Simulation summary

With r2SCAN, we obtain for orthorhombic SnY (No. 62) a mean atomic volume of 27.5 Å³ per atom.

With r2SCAN+rVV10, we obtain for orthorhombic Br<sub>5</sub>CaCuK<sub>2</sub> (No. 36) a mean atomic volume of 29.2 Å³ per atom.

Calculations on tetragonal Ag<sub>3</sub>Mg<sub>2</sub>Y (No. 123) with r2SCAN yield a mean atomic volume of 20.0 Å³ per atom.

Calculations on orthorhombic AuTa<sub>2</sub>W (No. 65) with r2SCAN yield a mean atomic volume of 17.1 Å³ per atom.

Experimentally, Ge2RuSm2 (C2/m) has a volume of 21.35 Å³/atom (diffraction). With r2SCAN, we obtain for monoclinic Ge<sub>2</sub>RuSm<sub>2</sub> (No. 12) a mean atomic volume of 21.6 Å³ per atom.

With r2SCAN, we obtain for Ag3AuSeS (I213) a mean atomic volume of 20.2 Å³ per atom.

Calculations on orthorhombic BaFe<sub>2</sub>Nb<sub>2</sub>O<sub>9</sub> (No. 42) with r2SCAN+U yield a mean atomic volume of 14.3 Å³ per atom.

Calculations on orthorhombic Ca<sub>3</sub>Ge<sub>3</sub>Pd<sub>2</sub> (No. 63) with r2SCAN yield a mean atomic volume of 21.1 Å³ per atom.

With r2SCAN, we obtain for monoclinic C<sub>3</sub>Nb<sub>2</sub>S<sub>3</sub>Zr<sub>4</sub> (No. 15) a mean atomic volume of 14.9 Å³ per atom.

Calculations on tetragonal Cu<sub>2</sub>La<sub>2</sub>O<sub>11</sub>Ra<sub>2</sub>Ti<sub>2</sub> (No. 123) with r2SCAN yield a mean atomic volume of 13.3 Å³ per atom.

With r2SCAN, we obtain for orthorhombic Fe<sub>4</sub>Ge<sub>2</sub>Hf<sub>3</sub>Si<sub>2</sub> (No. 71) a mean atomic volume of 14.8 Å³ per atom.

With r2SCAN, we obtain for orthorhombic AcPt<sub>2</sub>Sr (No. 38) a mean atomic volume of 27.0 Å³ per atom.

With r2SCAN, we obtain for rhombohedral CrGeMn<sub>2</sub>Se<sub>6</sub> (No. 146) a mean atomic volume of 21.2 Å³ per atom.

Experiment gives Cl5Pb2Tl (P21/c) a volume of 27.68 Å³/atom (diffraction). Calculations on monoclinic Cl<sub>5</sub>Pb<sub>2</sub>Tl (No. 14) with r2SCAN+rVV10 yield a mean atomic volume of 27.1 Å³ per atom.

Calculations on triclinic CoRe<sub>2</sub>O<sub>8</sub>·4H<sub>2</sub>O (No. 2) with r2SCAN+U+rVV10 yield a mean atomic volume of 11.0 Å³ per atom.

Calculations on rhombohedral BaLaSe<sub>2</sub> (No. 166) with r2SCAN+rVV10 yield a mean atomic volume of 31.4 Å³ per atom.